CdInAsS [R3m], +0.75% strain applied along the [0001] axis
functional: r2SCAN-L
energy relative to the unstrained cell: 0.173 meV/atom
uniaxial stress, positive in tension: 0.618 GPa

caesium tetrafluoroaluminate [P4/mmm]
functional: DFT (r2SCAN)
remark: without LO-TO splitting
highest zone-center phonon frequency: 694 cm-1

Ta6CN5 [Amm2]
functional: DFT-PBEsol
remark: without LO-TO splitting
highest zone-center phonon frequency: 776 cm-1

Cs2GeClBr5 [I4mm]
functional: DFT (r2SCAN)
lowest optical phonon at the zone centre (negative if imaginary): 38.74 cm⁻¹

yttrium orthoniobate [F-43m]
functional: DFT-PBEsol
remark: doubtful
hole mass (harmonic mean over directions): 2.223 m_e

Lu2Mn3NiSi4 [C222]
functional: hybrid DFT (HSE06)
remark: doubtful
formation energy: -0.54 eV/atom

CsNbCl6 [R-3], at 2 GPa
functional: PET-MAD-S 1.6 (machine-learned potential)
volume: 26.4 Å³/atom

YScPt4Al2 [P-6m2]
functional: DFT (r2SCAN)
volume: 17.8 Å³/atom

cubic boron monoarsenide
functional: TASK
calculated smallest direct gap: 3.486 eV
expt.: smallest direct gap = 4.12 eV (zinc blende, 300 K, spectroscopic ellipsometry)

RuTiAl [I4mm]
functional: hybrid DFT (HSE06)
net magnetic moment: 0.33 μB/atom

TiNiIn [P-62m]
functional: MACE-MPA-0 (machine-learned potential)
shear modulus (Hill average): 43.33 GPa
Young's modulus (Hill average): 116.9 GPa
elastic constant C11: 186.4 GPa
elastic constant C12: 116.0 GPa
elastic constant C13: 106.6 GPa
elastic constant C33: 144.8 GPa

CoAu2AgIn [P3m1]
functional: r2SCAN+rVV10
calculated band gap: 0.00 eV

Ta4Cu3 [P6/mmm]
functional: DFT-PBEsol
bulk modulus: 204 GPa

Sr2Mg2SiGe [P4mm], -1.5% strain applied along the [110] axis
functional: DFT (r2SCAN)
lattice constant a: 4.513 Å
lattice constant c: 7.594 Å
density: 3.485 g/cm³
mean distance to the nearest neighbour: 2.963 Å
shortest distance from Sr to its first shell of neighbours: 3.296 Å
longest distance from Sr to its first shell of neighbours: 3.439 Å

ScInO [R-3m]
functional: HISS
calculated band gap: 0.00 eV

Al2InP3 [P6322], -1.2% biaxial strain parallel to (10-10)
functional: TM
volume: 17.2 Å³/atom

TiPdCu2 [Pmmn]
functional: DFT (LDA)
remark: doubtful: it includes the strain energy of another functional's geometry
formation energy: -0.31 eV/atom

ordered BeTe0.5S0.5 [P2/m]
functional: r2SCANh
calculated band gap: 2.71 eV

SnIn2Se2Te2 [R3m]
functional: r2SCAN+rVV10
formation energy: -0.47 eV/atom

HgIn4Sb4S [R3m], +1% strain applied along the [1-100] axis
functional: CHGNet 0.3.0 (machine-learned potential)
volume: 34.4 Å³/atom

delafossite PdCoO2, +1.5% strain applied along the [0001] axis
functional: hybrid DFT (HSE06)
calculated band gap: 0.00 eV
expt.: unstrained PdCoO2 (delafossite, R-3m): band gap = 0 eV (metallic, no gap)

ZrSn3S7Se [P3m1]
functional: rVV10
calculated band gap: 0.59 eV

CsK2OCl [P4/mbm]
functional: hybrid DFT (HSE06)
calculated band gap: 1.93 eV

β-beryllium monoxide, +1% strain applied along the [001] axis
functional: r2SCAN-L
energy relative to the unstrained cell: 0.794 meV/atom
uniaxial stress, positive in tension: 4.091 GPa